Calculated properties

Compound  Space group  Case  Method  Remark  Result  expt.
BaSnN2  #129  -  MS1  -  volume 18.0 Å³/atom  -
Ni3PdSi8  #221  -  PBEsol  -  bulk modulus 151 GPa  -
In2Al2SSe3  #8  -  rVV10  -  bulk modulus 29 GPa  -
MoN2  P63/mmc  at 7.5 GPa  DD-RSH-CAM  -  computed smallest direct gap 1.532 eV  -
A15 V3Au  -  -2.4% isotropic strain within the (001) plane  r2SCAN  without LO-TO splitting  highest zone-center phonon 271 cm-1  -
Ga3AlAs3Sb  R3m  -  HSE06  -  computed smallest direct gap 0.629 eV; hole mass (harmonic mean over directions) 0.154 m_e  -
MgZnGeS4  I-4  -  PBEsol  -  lattice constant a 5.374 Å; lattice constant c 10.28 Å; density 3.250 g/cm³; mean distance to the nearest neighbour 2.280 Å; mean distance from S to its 3 nearest neighbours 2.341 Å  -
α-cristobalite germania  #92  -0.5% isotropic strain within the (100) plane  r2SCAN  without LO-TO splitting  highest zone-center phonon 947 cm-1  unstrained GeO2 (rutile, P42/mnm): highest zone-centre phonon 870 cm⁻¹ (single crystal, nonpolarized backscattering Raman)
α-Bi2SeO5  -  -  r2SCAN+D3(BJ)  without LO-TO splitting  highest zone-center phonon 818 cm-1  -
In5Al  #12  keeping the In5Sn lattice  PBEsol  -  mean distance to the nearest neighbour 3.106 Å; mean distance from the Al site to its 12 nearest neighbours 3.324 Å  -
Sc4P3N  #221  -  RPA@r2SCAN  -  formation energy -1.45 eV/atom  -
ScGe2NbO8  I-4  -  CAM-B3LYP  -  bulk modulus 229 GPa  -